Calculated properties

| crystal | space group | case | functional | remark | result | experimental value |
|---|---|---|---|---|---|---|
| TiV2B6 | R-3m | - | LAK | doubtful: it includes the strain energy of another functional's geometry | formation energy -0.86 eV per atom | - |
| diamond-cubic Ge | - | pressure: 3 GPa | PBEsol | - | bulk modulus 82 GPa | Ge (diamond cubic, Fd-3m) at ambient pressure: bulk modulus 77 GPa |
| ZrTaCN | P4/mmm | - | PBE | - | volume 11.8 Å³ per atom | - |
| HfWC | P3m1 | - | r²SCAN | - | lowest optical phonon at the zone centre (negative if imaginary) 117.2 cm⁻¹ | - |
| Nb3Ag | Cmmm | - | PBE | - | calculated band gap 0.00 eV | Nb3Ag (phase not stated): band gap 0 eV (a metal, no gap) |
| ZnSiN2 | R-3m | - | PET-OMat-S (machine-learned potential) | without LO-TO splitting | highest zone-center phonon frequency 709 cm⁻¹ | - |
| TiWAlC | P63mc | - | PBEsol | without LO-TO splitting | highest zone-center phonon frequency 704 cm⁻¹ | - |
| rocksalt CsF | Fm-3m | pressure: 1 GPa | PET-OMAD-S (machine-learned potential) | - | longitudinal speed of sound in a polycrystal 2.996 km/s; transverse speed of sound in a polycrystal 1.532 km/s; elastic Debye temperature 174.0 K | CsF (Fm-3m) at ambient pressure: Debye temperature 245 K (from measurements near half the Debye temperature) |
| La2O2Se | P-3m1 | - | PBEsol | - | hole mass (harmonic mean over directions) 0.952 m_e | - |
| KLaS2 | R-3m | - | LDA | - | volume 27.1 Å³ per atom | volume 28.79 Å³/atom (300 K, diffraction) |
| GaBP2 | R3m | - | r2SCAN+rVV10 | doubtful: it includes the strain energy of another functional's geometry | formation energy -0.23 eV per atom | - |
| Ti2AgAl | P3m1 | - | r2SCAN+SOC | doubtful | density of states within about 0.2 eV of the Fermi level 0.488 states/eV per atom | - |
| alpha-LiAlO2 | R-3m | - | rSCAN | - | calculated band gap 7.60 eV | - |
| rock-salt ZnO | Fm-3m | - | PBEsol | - | density 6.923 g/cm³; mean distance to the nearest neighbour 2.137 Å; lattice constant a 4.274 Å; shortest distance from Zn to another atom 2.137 Å | density 6.91 g/cm³ (rock salt), a = 4.27 Å (rock salt, 298 K, high-pressure phase, extrapolated to zero pressure, high-pressure X-ray diffraction) |
| Ga2AlAs3 | I-4m2 | - | PBEsol | - | density 4.750 g/cm³; mean distance to the nearest neighbour 2.455 Å; lattice constant a 4.015 Å; lattice constant c 16.97 Å; mean distance from the Ga site to its 4 nearest neighbours 2.455 Å | - |
| alpha-MoB2 | P6/mmm | at 10 GPa | PBEsol | - | volume 8.4 Å³ per atom | MoB2 (P6/mmm) at ambient pressure: volume 8.27 Å³/atom (diffraction) |